First-principles data

Compound; Space group; System; Functional; Remark; Volume [Å³ per atom]; expt.
BaTa2O6; P-31m, trigonal; -0.8% biaxial strain in the (0001) plane; PET-OMat-S (machine-learned potential); -; 16; -
HgAsP; R3m, rhombohedral; -; PBEsol; -; 24; -
InGa3Te3Se; P3m1, trigonal; +1.5% biaxial strain in the (0001) plane; r2SCAN+D3(BJ); -; 31; -
BaNi2Ga2; I4/mmm, tetragonal; -; r²SCAN; -; 19; -
Ge5SSe3Te; R3m, rhombohedral; -; LDA; doubtful: it relaxed to a cell whose proportions differ from the given one's by over 8%; 22; -
Mg4Co; I4/m, tetragonal; -; EAM (force field); -; 20; -
HfRuCoSi; F-43m, cubic; -; OFR2; -; 14; -
BaSr2Zr3O9; P4/mmm; -; HSE06; -; 14; -
ZrSn; Cmcm, orthorhombic; -; r²SCAN; -; 23; -
monoclinic NO2; -; at 4 GPa; PET-MAD-S 1.6+D3(BJ) (machine-learned potential); -; 11; NO2 (P21/c) at ambient pressure: volume 13.54 Å³/atom (228 K, diffraction)
Cd3Hg3Se2S4; Cm, monoclinic; -; PBEsol; -; 26; -
Ru7Cu; Fm-3m, cubic; -; r²SCAN; -; 13; -
TiNi2Si2; Fmmm, orthorhombic; -; HISS; -; 12; -
AgCuAl2Te4; I-42m, tetragonal; -; LDA; -; 28; -
HfZrS2Se2; P2/m, monoclinic; -; PET-OMat-S+D3(BJ) (machine-learned potential); -; 23; -
MgHgTe2; I-42d; at 1 GPa; HSE06; -; 34; -
ordered Si0.2Ge0.8; R3m, rhombohedral; -; GFN1-xTB (tight binding); -; 24; -
Pt2Pd2Ag; C2/m, monoclinic; -; PET-MAD-S 1.6 (machine-learned potential); -; 15; -
Ti4HfC4; I4/m, tetragonal; -; PBEsol; -; 12; -
hcp Fe; P6_3/mmc, hexagonal; -; PET-OMat-S (machine-learned potential); -; 10; Fe (Im-3m): volume 11.64 Å³/atom (10 K, diffraction)
AlAsSiSe; P3m1; +2% uniaxial strain along [11-20]; HSE06+D3; -; 24; -
Sc2SeO; R-3m, rhombohedral; -; SevenNet-l3i5 (machine-learned potential); -; 15; -
BaAl2O4; C2, monoclinic; -2.4% uniaxial strain along [001]; r²SCAN; -; 15; unstrained BaAl2O4 (P6322): volume 14.88 Å³/atom (diffraction)
Pb4CdSTe4; R-3m, rhombohedral; -; r2SCAN0+SOC; -; 31; -